First-principles data

| crystal | space group | system | functional | result | experiment |
|---|---|---|---|---|---|
| YCoMnO5 | Pbam | - | r2SCAN+U | formation enthalpy -2.36 eV atom⁻¹ | - |
| cubic ScWRu2 | No. 225 | - | DFT-PBEsol | G-modulus 74 GPa; tensile modulus 201 GPa | - |
| Mn2Pd2B | P4/mmm | - | DFT-r2SCAN | bulk modulus 125 GPa | - |
| cubic ordered Hf0.125Ti0.875 | No. 229 | - | DFT-r2SCAN | formation enthalpy 0.10 eV atom⁻¹ | - |
| cubic Al3P3N8 | No. 212 | - | DFT-HSE06 | calculated electronic band gap 4.59 eV | - |
| orthorhombic Ba2CaRuSb3 | No. 47 | - | DFT-r2SCAN | formation enthalpy -0.78 eV atom⁻¹ | - |
| monoclinic Cs4NaInSn3 | No. 9 | - | DFT-HSE06 | calculated minimum direct band gap 1.16 eV; calculated electronic band gap Eg with SOC included 1.01 eV | - |
| monoclinic C2SO4F4 | No. 14 | - | DFT-HSE06 | calculated electronic band gap 8.48 eV | - |
| ScNb3B8 | P6/mmm | - | DFT-r2SCAN | calculated electronic band gap 0.00 eV | - |
| orthorhombic IrO2H | No. 62 | - | a learned potential, on a structure that the potential relaxed and DFT didn't | mean atomic volume of the structure optimised with a machine-learned potential and not with DFT 8.67 Å³ per atom; MLIP formation energy (MLIP-relaxed structure, no DFT relaxation) -0.804 eV atom⁻¹; ML-potential decomposition energy (negative if stable, structure relaxed by the potential and not by DFT) 111 meV atom⁻¹ | - |
| hexagonal ordered Rb0.5Na0.5S | No. 189 | - | DFT-HSE06 | calculated minimum direct band gap 2.54 eV; calculated electronic band gap Eg with SOC included 2.28 eV | - |
| B1 CaTe | - | - | r2SCAN+rVV10 | G-modulus 27 GPa; tensile modulus 68 GPa | - |
| orthorhombic Sr2PtHg | No. 38 | - | r2SCAN+rVV10 | G-modulus 20 GPa; tensile modulus 53 GPa | - |
| monoclinic In2MoO5 | No. 14 | - | DFT-r2SCAN | average volume per atom 12.0 Å³ per atom | - |
| Hf2TiN4 | P2/c | - | DFT-r2SCAN | formation enthalpy -1.76 eV atom⁻¹ | - |
| tetragonal Y4MnN5 | No. 87 | - | DFT-r2SCAN | mass density 5.79 g/cm^3; decomposition energy (negative if stable) 127 meV atom⁻¹; E_coh 5.92 eV atom⁻¹ | - |
| orthorhombic Ag2S | No. 63 | - | DFT-r2SCAN | calculated electronic band gap 1.49 eV | Ag2S (P21/c): band gap = 0.92 eV (powder, diffuse reflectance spectroscopy) |
| orthorhombic SnSb2Se3S | No. 62 | - | r2SCAN+rVV10 | calculated electronic band gap 0.60 eV | - |
| trigonal NiAlSb | No. 156 | - | PET-MAD, harmonic, on a structure that the potential relaxed and DFT didn't | frequency of the softest zone-centre optic mode with a machine-learning interatomic potential (negative when imaginary) 6 cm^-1; ω_max(Γ) (MLIP, no LO-TO splitting) 350 cm^-1; phonon ω_min over cell-doubling q (ML potential, < 0 if imaginary) 3 cm^-1; largest imaginary phonon frequency from a machine-learning potential (given as negative, 0 if none) 0 cm^-1; upper limit of the phonon spectrum predicted by an ML potential 371 cm^-1; first moment of the normalised phonon DOS from a machine-learned potential 185 cm^-1 | - |
| orthorhombic Sr3VSb3 | No. 67 | - | DFT-r2SCAN | largest local moment 2.28 μ_B; spontaneous magnetization 0.00 T; abs(P(EF)) 0.00 %; energy gain of the FM state over the most stable alternative spin configuration -4 meV per magnetic atom | - |
| Mg2MoO5 | P21/m | - | DFT-r2SCAN | mass density 3.91 g/cm^3; decomposition energy (negative if stable) 93 meV atom⁻¹; E_coh 5.43 eV atom⁻¹ | - |
| orthorhombic NiCr2GeO6 | No. 62 | - | r2SCAN+U | strain at ultimate tensile strength (UTS) 24 %; theoretical tensile strength along c 30.5 GPa | - |
| trigonal La2NiMnO6 | No. 150 | - | r2SCAN+U | formation enthalpy -2.73 eV atom⁻¹ | - |
| triclinic Sr3Au2O4 | No. 2 | - | DFT-r2SCAN | mass density 6.71 g/cm^3; decomposition energy (negative if stable) 202 meV atom⁻¹; E_coh 4.52 eV atom⁻¹ | - |
| triclinic NaTi2Ge2NOF18 | No. 2 | - | DFT-r2SCAN | average volume per atom 13.9 Å³ per atom | - |
| AlCrO3 | R-3 | (01-12) surface | r2SCAN+U | γ_surf 1.76 J m-2 | - |
| Zr3CO4 | P21/m | - | r2SCAN+rVV10 | mass density 6.06 g/cm^3; decomposition energy (negative if stable) 51 meV atom⁻¹; E_coh 7.69 eV atom⁻¹; DOS at the Fermi level 0.03 per eV per atom | - |
| Sc2VN3 | P63/mmc | - | DFT-r2SCAN | mass density 4.94 g/cm^3; E_coh 6.34 eV atom⁻¹ | - |
| (118)-oriented tetragonal Ba2Zn2Be2Mn2As2Te5 surface | No. 119 | - | r2SCAN+rVV10 | γ_surf 0.72 J m-2 | - |
| Ni2TiSiO6 | Pm | - | r2SCAN+U | average volume per atom 10.3 Å³ per atom | - |
| monoclinic Mg6CrO7 | No. 12 | - | DFT-r2SCAN | average volume per atom 9.5 Å³ per atom | - |
| monoclinic Pd2O3 | No. 10 | - | DFT-r2SCAN | formation enthalpy -0.51 eV atom⁻¹ | - |